When SnBa2Sb2 (Immm) is calculated with r²SCAN+rVV10, the ΔEf is -0.96 eV atom⁻¹.
We ran r²SCAN+rVV10 on antiperovskite K3OBr and found that its ΔEf is -1.52 eV atom⁻¹.
When IrK2C2 (P-3m1) is calculated with r²SCAN+rVV10, the ΔEf is 0.20 eV atom⁻¹.
Experimentally, UO2Cl2 (Pnma) has a formation enthalpy of -1243.9 kJ/mol (298.15 K). We ran DFT-r2SCAN on UO2Cl2 (Pnma) and found that its ΔEf is -2.62 eV atom⁻¹.
When Ba2NBr (P-3m1) is calculated with r²SCAN+rVV10, the ΔEf is -1.50 eV atom⁻¹.
We ran r²SCAN+rVV10 on CuPbSeF (P4/nmm) and found that its ΔEf is -1.18 eV atom⁻¹.
We ran DFT-r2SCAN on Al2Zn2SbN5 (C2) and found that its ΔEf is -0.62 eV atom⁻¹.
We ran r²SCAN+rVV10 on HgCs2S2 (C2/m) and found that its ΔEf is -1.02 eV atom⁻¹.
We ran DFT-r2SCAN on NpAcLa2O8 (P21/m) and found that its ΔEf is -3.34 eV atom⁻¹.
Measurements on TiRu (Pm-3m) find a formation enthalpy of -154 kJ/mol, or -0.798 eV per atom (by calorimetry). When B2 TiRu (Pm-3m) is calculated with DFT-r2SCAN, the ΔEf is -0.83 eV atom⁻¹.
We ran DFT-r2SCAN on CdOsSrH6 (F-43m) and found that its ΔEf is -0.33 eV atom⁻¹.
We ran DFT-r2SCAN on ZnRbSb3O6 (P3) and found that its ΔEf is -1.39 eV atom⁻¹.